Crystal  Symmetry  System  Functional  Remark  Result  measured
HfTiNbN3 (010) surface  No. 44  film thickness 4.4 Å  r2SCAN meta-GGA  -  surface energy per unit area 1.50 J/m2  -
Si2CGe (11-20) surface  No. 160  film thickness 7.0 Å  PW91  -  mean density of states in a window of roughly ±0.2 eV centred on E_F 0.215 states/eV per atom  -
Na2Ta4O11  No. 167  Li_Na defect, sublattice concentration 1/4  DFT-LDA  -  calculated widest DOS gap near the Fermi level E_F 3.404 eV; calculated energy of the lowest unoccupied state relative to the highest occupied state 3.404 eV  undoped Na2Ta4O11 (R-3c): band gap 4.3 eV (powder)
clinoenstatite-type MgGeO3 (001) surface  -  film thickness 7.7 Å  DFT (PBE)  -  ⟨d_NN⟩ 1.808 Å; vertical distance between the film's topmost and bottommost nuclei 6.517 Å; smallest interatomic separation 1.708 Å  -
LiMg  No. 38  Vac_Mg[0] defect, biaxially strained by -1.5% in the (10-10) plane, supercell of 32 atoms, lithium-rich  PBE+D3(BJ)  doubtful: it includes the strain energy of another functional's geometry  formation energy 0.96 eV  -
ScCoSi  Pnma  (010) surface, 8.0 Å film  r2SCAN meta-GGA  doubtful: it includes the strain energy of another functional's geometry  surface energy per unit area 2.28 J/m2  -
Ni2GeSi (100) surface  No. 31  film thickness 10.2 Å  DFT (PBEsol)  -  mean density of states in a window of roughly ±0.2 eV centred on E_F 0.397 states/eV per atom  -
cubic perovskite RbMgF3  No. 221  Vac_Rb[0] defect, 40-atom supercell, referenced to the pure elements  r2SCAN+rVV10  -  formation energy 7.58 eV  -
WReO6  No. 123  Vac_Re[0] defect, 32-atom supercell, referenced to the pure elements  DFT (PBEsol)  -  formation energy 13.21 eV  -
RbCuO  No. 139  Mn_Cu defect, sublattice concentration 1/12  DFT (PBEsol)  doubtful  largest local spin magnetic moment μ_spin 3.687 μ_B  -
ScNi6C2Te2  Pm  -  PET-OMat-S (machine-learned potential)  -  average volume per atom 15.0 Å³ per atom  -
GeSi3 (010) surface  No. 44  6.4 Å thick hydrogen-passivated film  HSE06@PBE  -  calculated band gap 1.72 eV  -
AlZn  No. 51  -  r2SCAN meta-GGA  -  mean density of states in a window of roughly ±0.4 eV centred on E_F 0.338 states/eV per atom  -
C11b NbSi2 (100) surface  -  film thickness 4.9 Å  r2SCAN meta-GGA  doubtful  mean density of states in a window of roughly ±0.2 eV centred on E_F 0.493 states/eV per atom  -
LuScSbBi  -  thin film exposing the (11-20) face, thickness: approx. 9 Å  DFT (PBE)  -  mean density of states in a window of roughly ±0.2 eV centred on E_F 0.297 states/eV per atom  -
TiGe2O6  No. 5  -  r2SCAN meta-GGA  -  average volume per atom 15.0 Å³ per atom  -